Computed values

formula & symmetry & observed & functional & volume per atom [Å^3/atom] \\
\hline
C$_{14}$H$_{10}$N$_2$O$_9$Zn & C2/c & - & r2SCAN+rVV10 & 9.8 \\
vanadium chromium boride V$_3$Cr$_3$B$_8$ & Pmm2 & - & r2SCAN meta-GGA & 8.2 \\
lithium chromium oxide Li$_5$Cr$_2$O$_8$ & P$\bar{1}$ & - & r2SCAN+U & 11.6 \\
Ag2HgBr3Cl & Cm & - & r2SCAN+rVV10 & 26.1 \\
intermetallic BaMgRhGa$_2$ & P4/mmm & - & r2SCAN meta-GGA & 23.5 \\
intermetallic Y$_2$In & Pnma & Y2In (P63/mmc): volume 28.26 Å³/atom (diffraction) & r2SCAN meta-GGA & 28.9 \\
Ca$_2$Ru$_2$BP$_2$ & C2/m & - & r2SCAN meta-GGA & 17.8 \\
intermetallic ZrRu$_5$Ga$_4$ & P4/mmm & - & r2SCAN meta-GGA & 14.3 \\
iron vanadium telluride FeVTe$_4$ & Pmn2$_1$ & - & r2SCAN+rVV10 & 24.9 \\
C$_{10}$H$_{14}$Cl$_4$ & P2$_1$ & - & r2SCAN+rVV10 & 10.4 \\
sodium strontium neptunium oxide Na$_2$Sr$_2$NpO$_6$ & C2/m & - & r2SCAN+U & 17.0 \\
V9Au2Al & Pmmm & - & r2SCAN meta-GGA & 14.4 \\
hafnium selenide Hf$_2$Se$_3$ & C2/m & - & r2SCAN meta-GGA & 22.5 \\
yttrium hafnium zirconium nitride YHf$_2$ZrN$_4$ & Imma & - & r2SCAN meta-GGA & 12.3 \\
Ta2PdGa3 & P63/mmc & - & r2SCAN meta-GGA & 15.2 \\
barium gold indium antimonide Ba$_2$Au$_3$In$_4$Sb & P$\bar{4}$m2 & - & r2SCAN meta-GGA & 27.4 \\
Y$_4$CuAt$_5$ & C2/m & - & r2SCAN+rVV10 & 35.1 \\
ordered Mg$_{0.5}$Hg$_{0.5}$S & Cm & - & r2SCAN meta-GGA & 24.2 \\
intermetallic Cr$_2$FeIr$_6$ & Fmmm & - & r2SCAN meta-GGA & 13.6 \\
intermetallic La$_2$CuGa$_4$Al$_3$ & P$\bar{4}$m2 & - & r2SCAN meta-GGA & 19.9 \\
manganese(III) sulphate & C2/c & - & r2SCAN+U & 12.5 \\
TiAuZnAl & Pmmm & - & r2SCAN meta-GGA & 15.6 \\
C$_6$H$_3$ClN$_2$O$_5$ & P2$_1$ & volume 12.12 Å³/atom (293 K, diffraction) & r2SCAN+rVV10 & 11.2 \\
lanthanum gallium germanide La$_2$GaGe$_3$ & Fmmm & - & r2SCAN meta-GGA & 23.8 \\
ordered La$_2$In$_{0.5}$Al$_{0.5}$ & C2/m & - & r2SCAN meta-GGA & 31.1 \\
intermetallic SrAg$_9$Al$_2$ & I4$_1$/amd & - & r2SCAN meta-GGA & 19.1 \\
thallium silver uranium telluride Tl$_2$AgU$_2$Te$_6$ & C2/m & - & r2SCAN+rVV10 & 35.5 \\
mercury tin selenide HgSn$_4$Se$_8$ & R$\bar{3}$m & - & r2SCAN+rVV10 & 26.7 \\
Ba2BeH6 & P-3m1 & - & r2SCAN meta-GGA & 12.4 \\
intermetallic Ba$_3$Zn$_2$ & P4/mmm & - & r2SCAN meta-GGA & 39.9 \\
cesium potassium thallium fluoride Cs$_3$KTl$_2$F$_9$ & P$\bar{3}$m1 & - & r2SCAN meta-GGA & 20.7 \\
Pa3SiN6 & Cmc21 & - & r2SCAN meta-GGA & 13.6 \\